Simulation summary

| formula | symmetry | case | theory | remark | result | measured |
|---|---|---|---|---|---|---|
| KVCl3 | P63/mmc | - | r2SCAN+U+rVV10 | - | electron band mass 5.60 m₀ | - |
| AgPd2Se4 | Fd-3m | - | r2SCAN | - | average QTAIM charge of Ag 0.31 e; average QTAIM charge of Pd 0.33 e; average QTAIM charge of Se -0.24 e | - |
| TiTa2C2 | C2/c | - | r2SCAN | - | optical dielectric constant (real part, 633 nm) 4.3; dielectric loss factor ε″ at 633 nm wavelength 20 | - |
| CeSc2I6 | C2/m | - | r2SCAN+rVV10 | - | average QTAIM charge of Ce 1.37 e; average QTAIM charge of Sc 1.51 e; average QTAIM charge of I -0.73 e | - |
| C14H6Cl2F4N6 | P21/c | - | r2SCAN+rVV10 | - | DOS effective mass md* of the conduction band 12 m₀; conduction band effective density of states Nc at 300 K 1e+21 cm⁻³; energy offset of the second conduction band from the first 0.00 eV; mh 2.2 m₀; valence-band density-of-states effective mass 4.9 m₀; hole effective density of states (Nv) at 300 K 2.8e+20 cm⁻³ | - |
| LuPdSn | P-62m | - | r2SCAN | - | mean Lu Bader volume 15.2 Å3; mean Pd Bader volume 23.4 Å3; mean Sn Bader volume 23.8 Å3 | - |
| orthorhombic Er5Si4 | - | - | r2SCAN | 4f moments left out | d(log moment)/d(log volume) 0.96; K 81.4 GPa | - |
| NdCo9Si4 | I4/mcm | - | r2SCAN | - | (ρλ)_max (worst transport axis) 30.2 ×10⁻¹⁶ Ω m²; current spin polarisation P 96 % | - |
| BaAg2S2 | I41/amd | - | r2SCAN+rVV10 | - | 4d-projected electron count per Ag site in the occupied bands 9.8; centroid of the occupied Ag 4d PDOS (E_VBM = 0) -3.18 eV; 5p-projected electron count per Ba site in the occupied bands 6.0; centroid of the occupied Ba 5p PDOS (E_VBM = 0) -11.98 eV; 3p-projected electron count per S site in the occupied bands 5.2; centroid of the occupied S 3p PDOS (E_VBM = 0) -1.97 eV | - |
| tau-boride Co20Al3B6 | - | - | r2SCAN | - | Co 3d contribution to N(EF) in states per eV per Co atom 1.04; Al 3p contribution to N(EF) in states per eV per Al atom 0.32; B 2p contribution to N(EF) in states per eV per B atom 0.24 | - |
| CsNaHfO3 | Cmcm | - | r2SCAN | - | electric field gradient Vzz at Cs 15.1 ×10²¹ V/m²; Cs-site field-gradient asymmetry parameter 0.09; Cs quadrupolar coupling constant CQ (absolute value) 1.26 MHz; highest zero-field quadrupole resonance frequency of the Cs nuclei 0.269 MHz; electric field gradient Vzz at Na -0.47 ×10²¹ V/m²; Na-site field-gradient asymmetry parameter 0.34 | - |
| Ti4Pd4Zn | I4/mmm | - | r2SCAN | - | density of states at the Fermi level 0.79 per eV per atom | - |
| Na4BiPu3S8 | R-3m | - | r2SCAN | - | site-projected magnetic moment of Pu 4.75 μ_B | - |
| MgHf2 | I4/mmm | - | r2SCAN | - | 5d-projected electron count per Hf site in the occupied bands 3.2; normalized first moment of the occupied Hf 5d projected density of states about EF -1.70 eV | - |
| Y3SbP | Pnma | - | r2SCAN+rVV10 | - | average QTAIM charge of Y 1.43 e; average QTAIM charge of Sb -2.10 e; average QTAIM charge of P -2.20 e | - |
| Mg2TaPt3Sb3 | Cc | 121Sb Mössbauer spectrum | r2SCAN | - | ⟨δ⟩ relative to InSb 1.93 mm/s | - |
| Hg3VO2F6 | C2/m | - | r2SCAN+U+rVV10 | - | 5d-projected electron count per Hg site in the occupied bands 9.7; centroid of the occupied Hg 5d PDOS (E_VBM = 0) -5.80 eV; 3d-projected electron count per V site in the occupied bands 2.7; centroid of the occupied V 3d PDOS (E_VBM = 0) -4.10 eV; 2p-projected electron count per O site in the occupied bands 5.1; centroid of the occupied O 2p PDOS (E_VBM = 0) -3.90 eV | - |
| LaYPd4Ge2 | P-6m2 | - | r2SCAN | - | hyperbolic bandwidth 0.00 eV; ⟨ε2^inter⟩ (800–2500 nm) 15 | - |
| MnCrTe3 | R-3 | - | r2SCAN+rVV10 | - | bare plasma frequency ωpl 2.16 eV; √⟨v_F²⟩ 4.08 ×10⁵ m/s; resistivity–mean free path product (ρλ) 46.3 ×10⁻¹⁶ Ω m²; ωp,min 2.07 eV; largest intraband plasma frequency 2.33 eV; ρλ product along the best axis 42.4 ×10⁻¹⁶ Ω m² | - |
| MgAu4Zn3 | P4/mmm | - | r2SCAN | - | ε″ (interband, 3 eV) 5.8; ε″ (interband, 5 eV) 3.1 | - |
| TlCdMnBr5 | C2/c | - | r2SCAN+U+rVV10 | - | centroid of the occupied Mn 3d PDOS (E_VBM = 0) -2.95 eV; 4p-projected electron count per Br site in the occupied bands 5.6; centroid of the occupied Br 4p PDOS (E_VBM = 0) -1.63 eV | - |
| TiTa14W | Cmmm | - | r2SCAN | - | volume per atom 17.8 Å^3/atom | - |
| HgNi2I6 | P-31m | - | r2SCAN+U+rVV10 | - | electron band mass 11.00 m₀ | - |
| CaCu5-type lanthanum pentanickel | - | - | r2SCAN | - | d(log moment)/d(log volume) 1.29; K 146 GPa | bulk modulus 137.4 GPa (ultrasound) |
| Mo3Cr2MnB4 | Amm2 | - | r2SCAN | - | density of states at the Fermi level 0.44 per eV per atom | - |
| U2OsC2 | I4/mmm | - | r2SCAN | - | mean U Bader volume 16.8 Å3; mean Os Bader volume 19.7 Å3; mean C Bader volume 11.0 Å3 | - |
| AgIn3Bi | P21/m | - | r2SCAN+rVV10 | - | mean Ag Bader volume 21.3 Å3; mean In Bader volume 25.0 Å3; mean Bi Bader volume 30.3 Å3 | - |
| CaAs2O6 | P-31m | - | r2SCAN | - | second-order elastic constant C11 328 GPa; second-order elastic constant C12 126 GPa; second-order elastic constant C13 59.4 GPa; second-order elastic constant C33 158 GPa; second-order elastic constant C44 53.7 GPa; second-order elastic constant C15 22.0 GPa | - |
| YFe6Ge6 | Cmcm | - | r2SCAN | - | nearest-neighbour bond length d(Fe–Ge) 2.48 angstrom; Ge–Ge nearest-neighbor distance 2.51 angstrom; nearest-neighbour bond length d(Y–Ge) 2.83 angstrom | - |
| Ba(SCN)Cl | P21/m | - | r2SCAN | - | second-order elastic constant C11 74.1 GPa; second-order elastic constant C12 23.6 GPa; second-order elastic constant C13 21.1 GPa; second-order elastic constant C22 46.9 GPa; second-order elastic constant C23 21.7 GPa; second-order elastic constant C33 30.7 GPa | - |
| Hf2Ta4C3As3 | C2/c | - | r2SCAN | - | bare plasma frequency ωpl 3.26 eV; √⟨v_F²⟩ 5.26 ×10⁵ m/s; resistivity–mean free path product (ρλ) 25.7 ×10⁻¹⁶ Ω m²; ωp,min 2.82 eV; largest intraband plasma frequency 3.46 eV; ρλ product along the best axis 22.8 ×10⁻¹⁶ Ω m² | - |
| MnPd4 | I4/m | - | r2SCAN | - | volume per atom 14.9 Å^3/atom | - |